Simulation summary

| Crystal | Symmetry | Case | experimental value | Method | Remark | Result |
|---|---|---|---|---|---|---|
| Li2SnV3O8 | Cc | - | - | r2SCAN meta-GGA | - | total magnetic moment per atom 0.4 μB per atom |
| scheelite-type NaReO4 | - | - | - | PBEsol+U | - | directional harmonic mean hole mass ⟨1/mh*⟩⁻¹ 2.872 m_e |
| Ag1 Cl1 In1 P1 | P3m1 | +1.5% biaxial strain in the (10-10) plane | - | LAK | - | theoretical smallest valence-to-conduction band gap at the same k-point 1.355 eV |
| ordered W0.5Mo0.5O3 | - | isolated sheet | - | DFT (PBE) | doubtful | E_vac − EF 7.8 eV |
| GeSiCSn | P3m1 | - | - | DFT (PBEsol) | - | a-axis lattice constant 3.269 Å; c-axis length 22.53 Å; crystallographic density Dx 5.529 g/cm³; average nearest-neighbor distance ⟨dNN⟩ 2.206 Å |
| WCrP2Cl2 | P-6m2 | at 0.5 GPa | - | rev-vdW-DF2 | - | a-axis lattice constant 2.956 Å; c-axis length 12.79 Å; crystallographic density Dx 6.324 g/cm³; average nearest-neighbor distance ⟨dNN⟩ 2.441 Å; smallest first-neighbour distance of chlorine 2.524 Å; longest Cl–X distance (X = first-shell neighbor) 2.524 Å |
| ordered Hf0.75Ti0.25O2 | P-4m2 | on the lattice of Hf3ZrO8 | - | RPBE | - | theoretical Eg 2.2 eV |
| rock-salt RbI | Fm-3m | - | volume 49.21 Å³/atom (diffraction) | r2SCAN meta-GGA | - | average volume per atom 51 Å³ per atom |
| Ge1 S4 Sb2 | I-4m2 | - | - | PET-MAD-S 1.6 (machine-learned potential) | - | lowest q = 0 optical phonon frequency ν_opt (minus sign if imaginary) -196.2 1/cm |
| Cd6 S1 Te6 Zn1 | Cm | - | - | DFT (PBE) | doubtful: it includes the strain energy of another functional's geometry | formation enthalpy -0.5 eV per atom |
| Al5 Cu1 Ni2 Ru2 | P2/m | +2.4% uniaxial strain along [001], other dimensions held | - | DFT (PBEsol) | - | electronic density of states near the Fermi level (within about 0.2 eV) 0.354 states/eV per atom; energy difference ΔE with respect to the unstrained lattice 6.095 meV/atom |
| GaAlN2 | P3m1 | - | - | mBJ | - | theoretical smallest valence-to-conduction band gap at the same k-point 3.792 eV |
| ZnCu2SnO4 | P4mm | at 3 GPa | - | rev-vdW-DF2 | - | theoretical Eg 0.0 eV |
| Ag1 Cr1 Te2 | R3m | - | - | DFT (PBEsol) | - | total magnetic moment per atom 0.8 μB per atom |
| ordered In0.5Ga0.5Sb | P3m1 | - | - | DFT (PBE) | doubtful | single-crystal elastic constant C44 18.30 GPa; VRH Poisson's ratio 0.261; empirical Vickers hardness estimate 3.387 GPa; longitudinal wave velocity of the polycrystalline aggregate 3.604 km/s; polycrystalline transverse sound velocity 2.049 km/s; θD^el 210.9 K |
| Re2Mo2S7Se | P3m1 | - | - | PBE+D3(BJ) | - | crystallographic density Dx 6.974 g/cm³; average nearest-neighbor distance ⟨dNN⟩ 2.407 Å; a-axis lattice constant 3.137 Å; c-axis length 24.24 Å; average nearest-neighbor distance at the 6-coordinate Re site 2.434 Å |
| ordered PtRuGe0.5Si1.5 | Pm | - | - | MACE-MPA-0 (machine-learned potential) | without LO-TO splitting | ω_max(Γ) 374 1/cm |
| rutile-type ZrO2 | - | - | - | r2SCAN meta-GGA | - | directional harmonic mean hole mass ⟨1/mh*⟩⁻¹ 1.944 m_e |
| MoWN2 | P-6m2 | +1.6% biaxial strain in the (10-10) plane | - | DFT (PBEsol) | - | electronic density of states near the Fermi level (within about 0.2 eV) 0.548 states/eV per atom; energy difference ΔE with respect to the unstrained lattice 12.20 meV/atom; average in-plane normal stress (+ tensile, − compressive) 11.99 GPa |
| La2 O6 Pb1 Zr1 | R32 | - | - | MACE-MPA-0 (machine-learned potential) | - | formation enthalpy -2.8 eV per atom |
| Pb1 S1 Se1 Sn1 | P4/mmm | +2% uniaxial strain along [110] | - | PET-OMat-S (machine-learned potential) | - | average volume per atom 28 Å³ per atom |
| Mg2HgIn2Bi | Pm | - | - | MACE-MPA-0 (machine-learned potential) | - | average volume per atom 26 Å³ per atom |
| C2 Si1 Ti1 | R3m | +2% biaxial strain in the (0001) plane, other dimensions held | - | DFT (PBEsol) | - | low-frequency dielectric constant 20 |
| Ta2SnPbS4 | P-6m2 | - | - | DFT (PBEsol) | - | a-axis lattice constant 3.305 Å; c-axis length 35.22 Å; crystallographic density Dx 8.133 g/cm³; average nearest-neighbor distance ⟨dNN⟩ 2.556 Å |